Simulation summary

1. Ta4CoFe3 [P4/mmm]: HSE density of states N(E) averaged over approximately EF ± 0.2 eV 0.507 states/eV per atom, DOS spin polarization near EF 71.61 %, maximum local spin moment 2.349 Bohr magnetons
2. ZrNiGe2 [P4/nmm]: r²SCAN reflectivity R(λ = 589 nm) 52.73 %, refractive index at 589 nm 3.051, optical extinction coefficient at a wavelength of 589 nm 3.067, refractive index at 193 nm 1.702, optical extinction coefficient at a wavelength of 193 nm 2.317
3. D022 NbPd3, P = 4 GPa: r²SCAN density of states N(E) averaged over approximately EF ± 0.2 eV 0.445 states/eV per atom, average electron speed at the Fermi level 4.801 10⁵ m/s
4. ZrTe2 [R-3m]: vdW-DF3-opt1 density of states N(E) averaged over approximately EF ± 0.2 eV 0.290 states/eV per atom, average electron speed at the Fermi level 4.456 10⁵ m/s
5. ZnSe [R3m], +1.5% equibiaxial strain in (0001): GGA-PBEsol volume 22.9 Å³ per atom; vs observed: unstrained ZnSe (F-43m): volume = 22.76 Å³/atom (diffraction)
6. TiRhCoTl [F-43m]: LDA density of states N(E) averaged over approximately EF ± 0.2 eV 0.755 states/eV per atom, average electron speed at the Fermi level 2.585 10⁵ m/s, DOS spin polarization near EF 25.45 %, maximum local spin moment 0.749 Bohr magnetons
7. MnCo2Al3 [P4/mmm]: GGA-PBEsol single-crystal elastic constant C13 132.2 GPa, single-crystal elastic constant C33 222.3 GPa, single-crystal elastic constant C44 150.6 GPa, maximum local spin moment 1.962 Bohr magnetons, Poisson's ratio (Voigt–Reuss–Hill average) 0.243, longitudinal sound velocity vl (polycrystalline) 7.279 km/s
8. Zr3GeO8 [I-42m], under uniaxial strain of -0.8% in the [001] direction: LDA computed bandgap 3.92 eV
9. Cd4SnTe5 [R-3m]: TPSS density of states N(E) averaged over approximately EF ± 0.2 eV 0.171 states/eV per atom
10. BaPdBiO6 [P312]: SevenNet-0 (machine-learned potential) volume 17.0 Å³ per atom
11. Cd5SSeTe3 [R3m], R3m order with 7% unlike pairs: TM (remark: doubtful: it includes the strain energy of another functional's geometry) heat of formation -0.39 eV/atom
12. Cu7Ge [Fm-3m]: r²SCAN (remark: doubtful) density of states N(E) averaged over approximately EF ± 0.2 eV 0.267 states/eV per atom
13. Tl3GaAlSb5 [Imm2], -0.8% equibiaxial strain in (010): r²SCAN density of states N(E) averaged over approximately EF ± 0.2 eV 0.037 states/eV per atom, energy difference ΔE with respect to the unstrained lattice 1.114 meV atom⁻¹, avg. in-plane stress (+ = tension) -0.658 GPa
14. La2Y4Li5Au [I4/mmm]: SevenNet-l3i5 (machine-learned potential) modulus of rigidity (Hill average) 11.39 GPa, polycrystalline Young's modulus (Hill) 30.72 GPa, single-crystal elastic constant C11 54.31 GPa, single-crystal elastic constant C12 26.51 GPa, single-crystal elastic constant C13 27.85 GPa, single-crystal elastic constant C33 37.18 GPa
15. LaLi3Al2 [P6/mmm], under uniaxial strain of +1% in the [11-20] direction: r²SCAN mean transverse strain ε_trans -1.493 %
16. Ca6SO2I6 [P-31m]: HSE06+D3(BJ) bulk elastic modulus 31 GPa
17. chalcopyrite MgSiP2 [I-42d], -4.5% uniaxial strain along [110]: GGA-PBEsol average electron effective mass 0.34 m_e
18. ordered GeSe0.5Te0.5, freestanding sheet, under an in-plane biaxial strain of -1.5%: vdW-DF-cx (remark: doubtful) E_vac − E_VBM 4.21 eV
19. Bi2In2Sb2S9 [C2/m]: SCAN+rVV10 volume 24.4 Å³ per atom
20. YInIr2O7 [Imma]: v2-sregTM density of states N(E) averaged over approximately EF ± 0.4 eV 0.453 states/eV per atom
21. Mg3Cd3S4Se2 [P3m1]: PBEsol+D3 computed smallest direct gap 1.427 eV
22. BaGe3Te4 [Pm], -0.75% biaxial strain in the (100) plane: TASK reciprocal of the direction-averaged inverse hole effective mass 0.373 m_e
23. GaAl4BP6 [P3m1], with the lattice vectors of GaAl4BAs6: PET-OMAD-S (machine-learned potential) bulk elastic modulus 50 GPa
24. Ta3Co2 [I4/mmm]: GGA-PBEsol density of states N(E) averaged over approximately EF ± 0.2 eV 1.183 states/eV per atom, modulus of rigidity (Hill average) 66.12 GPa, polycrystalline Young's modulus (Hill) 180.5 GPa, single-crystal elastic constant C11 291.8 GPa, single-crystal elastic constant C12 210.3 GPa, single-crystal elastic constant C13 183.8 GPa
25. Sr2CoO3Cl [P4/nmm], opposite spins on successive (100) layers: HISS computed bandgap 0.00 eV
26. AgCu2AsSe4 [P-42m]: GGA-PBEsol volume 19.9 Å³ per atom
27. BaMg2Au2 [I4/mmm], +1.5% uniaxial strain along [001], other dimensions held: HSE computed bandgap 0.00 eV
28. orthorhombic tridymite (SiO2) [C2221], under +1.8% shear between [001] and [100]: N12 energy difference ΔE with respect to the unstrained lattice 0.026 meV atom⁻¹, tangential stress 0.354 GPa
29. Al6Te2S [C2/m]: PET-OMat-S (machine-learned potential) heat of formation -0.03 eV/atom
30. SrNb2O6 [P-31m], -2.4% biaxial strain in the (0001) plane, other dimensions held: mBJ (remark: doubtful) average electron effective mass 1.91 m_e
31. C4H10N2O4 [P212121]: EV93 average electron effective mass 3.38 m_e
32. NaLi2Rh3S6 [R-3], uniaxially strained by +1.6% along [0001], zero transverse strain: HSE computed smallest direct gap 2.162 eV, reciprocal of the direction-averaged inverse hole effective mass 1.514 m_e, energy difference ΔE with respect to the unstrained lattice 1.234 meV atom⁻¹, σ (uniaxial, tension positive) 1.492 GPa